With PET-MAD-S 1.6+D3(BJ) (machine-learned potential), we obtain for Ba$_2$ZrSnO$_6$ in Fm$\bar{3}$m (at 2 GPa) a volume of 14.2 Å³/atom.

With SevenNet-0 (machine-learned potential), we obtain for PrRhSi in P4/nmm a volume of 20.6 Å³/atom.

Calculations on CaLa$_2$TiO$_6$ in C2/m with r2SCAN+D3(BJ)-ATM yield a volume of 13.5 Å³/atom.

With LDA, we obtain for fcc Ir in Fm-3m a volume of 13.9 Å³/atom. Measurements on it find a volume of 14.15 Å³/atom (diffraction).